First-principles data

* monoclinic Br2Cr (C2/m), at 1.5 GPa: rVV10 (remark: not the ground state) largest spin moment on one atom 3.474 μB
* brownmillerite AlMnO5Sr2: PBE+U formation energy -2.90 eV per atom
* rock-salt CaO (Fm-3m): r2SCAN+D3(BJ) volume 13.7 Å³ per atom [measured: volume 13.97 Å³/atom (293 K, diffraction)]
* monoclinic MgO2Zn (C2/m), at 5 GPa: r²SCAN volume 9.3 Å³ per atom
* monoclinic GeN4Si2 (Pm): optB88-vdW formation energy -0.92 eV per atom
* rhombohedral C5Hf4Ta (R-3m): SevenNet-l3i5 (machine-learned potential) formation energy -0.95 eV per atom
* monoclinic NbO10TaV2 (Pm): PET-MAD-S 1.6 (machine-learned potential) volume 13.0 Å³ per atom
* rock-salt SbSc: GGA-PBE elastic Debye temperature 284.6 K
* rutile GeO2: rSCAN volume 9.3 Å³ per atom [measured: volume 9.26 Å³/atom (diffraction)]
* orthorhombic Ni2SbTm6 (Immm): GGA-PBE lattice constant a 9.106 Å, lattice constant b 9.590 Å, lattice constant c 10.06 Å
* monoclinic S2SeSn4Te (Pm): GLLB-SC theoretical smallest direct gap 1.194 eV
* CaZnO2 (R-3m): r²SCAN theoretical band gap 2.85 eV
* IrNi3GeSi3 (Pm), +0.75% biaxial strain in the (001) plane: revPBE density of states within about 0.2 eV of the Fermi level 0.284 states/eV per atom
* rhombohedral CaMgO8Pt3 (R3m): GGA-PBEsol theoretical smallest direct gap 1.407 eV
* Ti2V2Si3Ge (Pmm2): GGA-PBEsol theoretical band gap 0.00 eV
* rhombohedral AlLiTe2 (R3m): r²SCAN mean electron effective mass 0.17 electron masses
* SnO, sheet: GGA-PBEsol (remark: without LO-TO splitting) highest zone-center phonon frequency 523 cm⁻¹
* trigonal AlW (P3m1): EAM (force field) volume 17.4 Å³ per atom
* monoclinic O4SiTi (P2/c), at 16 GPa: GGA-PBEsol longest distance from O to its first shell of neighbours 1.911 Å, change in volume -6.973 %
* trigonal AsIn2N (P3m1): PBE+D3 volume 22.1 Å³ per atom
* Ag2NiSn (P4/nmm): r²SCAN density of states within about 0.2 eV of the Fermi level 0.397 states/eV per atom
* monoclinic Ge3Sn2Te5 (C2/m), +0.5% biaxial strain in the (001) plane: GGA-PBEsol longest distance from Ge to its first shell of neighbours 3.028 Å, strain normal to the (001) plane -0.319 %
* 4H-CSi (P6_3mc), +0.8% uniaxial strain along [1-100]: GGA-PBEsol volume 10.4 Å³ per atom [measured: unstrained CSi (51-layer polytype, R3m): volume 10.34 Å³/atom (diffraction)]
* tetragonal CuInSe2 (P-4m2), +2% biaxial strain in the (001) plane: PBEsol+D3 volume 24.2 Å³ per atom [measured: unstrained CuInSe2 (I-42d): volume 24.26 Å³/atom (diffraction)]